orthorhombic AgNaY2Sr2Se6 (Amm2, #38) | HSE06 hybrid DFT | wavenumber of the lowest-lying optical phonon at the Brillouin zone centre (negative if imaginary) 28.92 cm⁻¹
rhombohedral ZnCd5MgTe7 (R3m, #160) | r2SCAN+rVV10 | volume per atom 33.5 Å^3/atom
trigonal CuAgBr6 (P312, #149) | DFT (PBEsol) | density of states within about 0.2 eV of the Fermi energy 1.171 states/eV per atom | C11 43.67 GPa | C12 44.58 GPa | C13 38.67 GPa | C33 53.52 GPa | C44 10.68 GPa
hexagonal LaScO3 (lanthanum scandium oxide) (P-6m2, #187) | DD-r2SCANH+SOC | calculated bandgap 4.10 eV; vs experiment: LaScO3 (Pnma): band gap = 6.0 eV (onset of optical conductivity)
monoclinic Pb2Sb2O7 (Naples yellow) (C2/m, #12) | r2SCAN meta-GGA | wavenumber of the lowest-lying optical phonon at the Brillouin zone centre (negative if imaginary) 51.39 cm⁻¹ | relative permittivity εr (electronic contribution, averaged over directions) 4.354 | orientationally averaged refractive index in the long-wavelength limit 2.087
trigonal Bi4SnS7 (P-3m1, #164), -1.2% [11-20] uniaxial strain | r2SCAN+rVV10 (remark: without LO-TO splitting) | highest optical phonon frequency at Γ 269 cm⁻¹
Cd3HgSTe3 (P3m1) | PET-MAD-S 1.6 (machine-learned potential) | modulus of rigidity (Hill average) 9.27 GPa | E_VRH 25.88 GPa | C11 54.67 GPa | C12 35.44 GPa | C13 30.60 GPa | C33 70.46 GPa
cubic Cu7Pd (Fm-3m, #225) | r2SCAN+rVV10 | volume per atom 11.8 Å^3/atom
tetragonal TlRb4F5 (I4, #79) | DFT (PBEsol) | wavenumber of the lowest-lying optical phonon at the Brillouin zone centre (negative if imaginary) 49.21 cm⁻¹ | relative permittivity εr (electronic contribution, averaged over directions) 2.490 | orientationally averaged refractive index in the long-wavelength limit 1.578 | birefringence (ne − no) 0.013
trigonal MgCa2Se3 (P-3m1, #164) | GW (G0W0@r2SCAN) | calculated bandgap 4.02 eV
Zr3CoNi2Al3 (P-62m) | PBEsol+SOC | density of states within about 0.2 eV of the Fermi energy 0.724 states/eV per atom
orthorhombic ordered Mg0.5Cd0.5Se0.25Te0.75 (Fmm2, #42) | PET-OMAD-S (machine-learned potential) | wavenumber of the lowest-lying optical phonon at the Brillouin zone centre (negative if imaginary) 38.00 cm⁻¹ | directionally averaged lattice thermal conductivity κL at 300 K 3.960 W m-1 K-1 | Tr(κL)/3 at 300 K with zero isotopic mass variance 4.026 W m-1 K-1